First-principles data

L12 FePd<sub>3</sub> [Pm-3m, #221], antiferromagnetic order between adjacent (001) planes; DFT-PBEsol; total magnetic moment per atom: 0.0 Bohr magnetons per atom; vs experimental value: FePd3 (Cu3Au type, Pm-3m): saturation moment per atom 1.1 μB (atomically ordered, low temperature)
α-tin selenide, shear strain of +3.38% between the [010] and [001] directions; vdW-DF2; harmonic mean of the directional hole effective masses: 0.349 m₀; vs experimental value: unstrained SnSe (orthorhombic, distorted NaCl, Pnma): hole mass 0.15 m_e
Pb<sub>6</sub>CdS<sub>7</sub> [I4/mmm, #139]; PET-OMat-S (machine-learned potential); lowest zone-center optical phonon frequency (negative if imaginary): -72.86 cm⁻¹
In<sub>2</sub>GaAlSb<sub>4</sub> [Amm2, #38], +1% biaxial strain parallel to (001), zero out-of-plane strain; DFT-r2SCAN; lowest zone-center optical phonon frequency (negative if imaginary): 36.38 cm⁻¹
Mn<sub>3</sub>FePt<sub>4</sub> [P4/mmm, #123], constrained to the Mn<sub>3</sub>FeCo<sub>4</sub> lattice; DFT-PBEsol; mean nearest-neighbour (NN) spacing: 2.429 Å; mean first-shell distance ⟨R⟩ for the Pt site: 2.533 Å
Ir<sub>5</sub>Pd [P4/mmm, #123]; DFT-PBEsol; density of states N(E) averaged over approximately E<sub>F</sub> ± 0.2 eV: 1.058 states/eV per atom
ZrHf3Si3Ge [Pm]; DFT-PBEsol; formation energy from the elements: -0.9 eV/atom
Sn<sub>3</sub>Pb<sub>3</sub>S<sub>2</sub>Te<sub>4</sub> [Pm, #6]; DFT-PBEsol; volume per atom: 30 Å^3/atom
SiO2 [I41/amd], -1% uniaxial strain along [100]; DFT-r2SCAN; volume per atom: 20 Å^3/atom; vs experimental value: unstrained SiO2 (P3221): volume 12.56 Å³/atom (diffraction)
Cu2ZnGeS4 [Ama2], -0.75% biaxial strain in the (100) plane; PET-OMat-S (machine-learned potential); volume per atom: 19 Å^3/atom
Ba<sub>2</sub>TlPCl<sub>2</sub> [P-6m2, #187], +1.5% isotropic strain within the (0001) plane; GW (G0W0 from PBE); computed lowest direct band-gap energy E<sub>dir</sub>: 1.363 eV
LaAuAg [I4mm, #107], constrained to the HfAuAg lattice; DFT-PBEsol; mean nearest-neighbour (NN) spacing: 2.804 Å; average nearest-neighbor distance at the 10-coordinate La site: 2.900 Å